Calculated properties

Ca3TaO6 (space group C2/m), +4.5% biaxial strain in the (100) plane
functional: r2SCAN
unit cell dimension a: 9.868 Å
lattice parameter b: 6.086 Å
length of lattice vector c: 5.967 Å
mass density: 4.596 g cm⁻³
average nearest-neighbor distance ⟨d_NN⟩: 2.106 Å
shortest Ca nearest-neighbour distance: 2.316 Å

Sn3O4 (space group P21/c), +3% biaxial strain in the (100) plane
functional: r2SCAN+rVV10
unit cell dimension a: 7.980 Å
lattice parameter b: 4.992 Å
length of lattice vector c: 5.934 Å
mass density: 5.925 g cm⁻³
average nearest-neighbor distance ⟨d_NN⟩: 2.081 Å
shortest Sn nearest-neighbour distance: 2.062 Å

C2H2N2O (space group No. 62)
functional: HSE06+D3
unit cell dimension a: 8.368 Å
length of lattice vector c: 7.156 Å
mass density: 1.452 g cm⁻³
average nearest-neighbor distance ⟨d_NN⟩: 1.116 Å
shortest C nearest-neighbour distance: 1.150 Å
longest C bond length in the first coordination shell: 1.476 Å
experiment: a = 8.519, b = 5.427, c = 7.235 Å (single crystal, 293 K, single-crystal X-ray diffraction, on the paper's own axes)

In3Ga4P4As3 (space group No. 160), -4.5% biaxial strain in the (0001) plane
functional: HSE06
unit cell dimension a: 3.888 Å
length of lattice vector c: 71.30 Å
mass density: 5.189 g cm⁻³
average nearest-neighbor distance ⟨d_NN⟩: 2.410 Å
shortest Ga nearest-neighbour distance: 2.351 Å
longest Ga bond length in the first coordination shell: 2.449 Å

Ti2HfVN4 (space group R3m), -3% biaxial strain in the (0001) plane
functional: r2SCAN
unit cell dimension a: 2.954 Å
length of lattice vector c: 30.10 Å
mass density: 8.347 g cm⁻³
average nearest-neighbor distance ⟨d_NN⟩: 2.104 Å
shortest V nearest-neighbour distance: 2.077 Å
longest V bond length in the first coordination shell: 2.078 Å

Ta2Sn2S7Se (space group No. 156)
functional: r2SCAN+D3(BJ)
unit cell dimension a: 3.531 Å
length of lattice vector c: 23.92 Å
mass density: 5.803 g cm⁻³
average nearest-neighbor distance ⟨d_NN⟩: 2.524 Å
shortest Ta nearest-neighbour distance: 2.487 Å
longest Ta bond length in the first coordination shell: 2.608 Å

In8Bi2AsP3 (space group No. 6)
functional: r2SCAN
unit cell dimension a: 6.979 Å
lattice parameter b: 3.994 Å
length of lattice vector c: 12.85 Å
mass density: 7.090 g cm⁻³
average nearest-neighbor distance ⟨d_NN⟩: 2.808 Å
angle between the a and c axes of the conventional cell: 100.3 degrees

β-RbCuC2
functional: HSE06
unit cell dimension a: 4.568 Å
length of lattice vector c: 4.957 Å
mass density: 2.777 g cm⁻³
average nearest-neighbor distance ⟨d_NN⟩: 1.908 Å
experiment: a = 4.461, c = 4.918 Å (diffraction)

Y4AsSb2Se (space group No. 10)
functional: r2SCAN
unit cell dimension a: 7.344 Å
lattice parameter b: 4.242 Å
length of lattice vector c: 7.362 Å
mass density: 5.780 g cm⁻³
average nearest-neighbor distance ⟨d_NN⟩: 2.965 Å

Pb3SnS4 (space group No. 31)
functional: r2SCAN
unit cell dimension a: 11.90 Å
lattice parameter b: 5.996 Å
length of lattice vector c: 5.977 Å
mass density: 6.764 g cm⁻³
average nearest-neighbor distance ⟨d_NN⟩: 2.793 Å

Ba3ZnP2O (space group No. 123)
functional: HSE06
unit cell dimension a: 4.579 Å
length of lattice vector c: 10.47 Å
mass density: 4.202 g cm⁻³
average nearest-neighbor distance ⟨d_NN⟩: 2.486 Å
shortest P nearest-neighbour distance: 2.206 Å
longest P bond length in the first coordination shell: 2.206 Å

BaSb3 (space group P21/c), -3.6% biaxial strain in the (001) plane
functional: HSE06
unit cell dimension a: 6.863 Å
lattice parameter b: 7.948 Å
length of lattice vector c: 10.72 Å
mass density: 5.909 g cm⁻³
average nearest-neighbor distance ⟨d_NN⟩: 2.985 Å
shortest Ba nearest-neighbour distance: 3.479 Å

CoNi2Zn (space group No. 123)
functional: PBEsol
unit cell dimension a: 2.520 Å
length of lattice vector c: 6.896 Å
mass density: 9.162 g cm⁻³
average nearest-neighbor distance ⟨d_NN⟩: 2.453 Å

Ru3Pt2Ag (space group No. 8), -1% biaxial strain in the (001) plane
functional: r2SCAN
unit cell dimension a: 14.21 Å
lattice parameter b: 2.697 Å
length of lattice vector c: 4.813 Å
mass density: 15.25 g cm⁻³
average nearest-neighbor distance ⟨d_NN⟩: 2.629 Å
shortest Pt nearest-neighbour distance: 2.614 Å

ZrNbVN3 (space group No. 44), -1.6% biaxial strain in the (001) plane
functional: PBEsol
unit cell dimension a: 3.014 Å
lattice parameter b: 4.306 Å
length of lattice vector c: 9.412 Å
mass density: 7.534 g cm⁻³
average nearest-neighbor distance ⟨d_NN⟩: 2.110 Å
shortest N nearest-neighbour distance: 2.041 Å

Ni5Cu2Al7 (space group No. 65)
functional: PBEsol
unit cell dimension a: 4.062 Å
lattice parameter b: 28.42 Å
length of lattice vector c: 2.912 Å
mass density: 6.021 g cm⁻³
average nearest-neighbor distance ⟨d_NN⟩: 2.480 Å